{"compound": "In4NP3", "space_group": "P3m1", "system": "(11-20) surface, film 4.0 angstroms in thickness", "method": "HSE06", "theoretical direct band gap [eV]": 2.659}
{"compound": "Na2HgSnSe4", "space_group": "I-4", "system": "(1 0 0) surface, film 16.8 angstroms in thickness", "method": "HSE06", "theoretical direct band gap [eV]": 2.195}
{"compound": "Ge3O4", "space_group": "Pbam", "system": "(0 1 0) surface, film 20.9 angstroms in thickness", "method": "SG4", "theoretical direct band gap [eV]": 1.695}
{"compound": "In2ZrSe3", "space_group": "P21/m", "system": "sheet, 2L", "method": "HSE06", "theoretical direct band gap [eV]": 0.464}
{"compound": "WMoSe2Te2", "space_group": "Cm", "system": "sheet, layer count 1", "method": "HSE06+D3", "theoretical direct band gap [eV]": 1.664}
{"compound": "MgZn2Te3", "space_group": "I-4m2", "method": "r2SCAN+D4", "theoretical direct band gap [eV]": 2.082}
{"compound": "Ag2HgSI2", "space_group": "Cmc21", "method": "HSE06", "theoretical direct band gap [eV]": 2.371}
{"compound": "MgBeSe2", "space_group": "P3m1", "method": "PBE0@PBE", "theoretical direct band gap [eV]": 4.351}
{"compound": "TaGaOCl4", "space_group": "C2", "system": "sheet, 3L", "method": "HISS+SOC", "theoretical direct band gap [eV]": 3.367, "harmonic mean of the directional hole effective masses [mₑ]": 0.698}
{"compound": "Hg2Zn3Se5", "space_group": "Imm2", "system": "(1 0 0) surface, film 6.2 angstroms in thickness", "method": "HISS", "theoretical direct band gap [eV]": 2.504}
{"compound": "Mg3N2", "space_group": "R-3c", "system": "(11-20) surface, 10.8 Å film", "expt.": "bulk Mg3N2 (Ia-3): band gap = 2.8 eV", "method": "LDA", "theoretical direct band gap [eV]": 0.664}
{"compound": "RaAs2O6", "space_group": "P-31m", "system": "(10-11) surface, 10.4 Å film", "method": "r2SCAN+rVV10", "theoretical direct band gap [eV]": 3.640}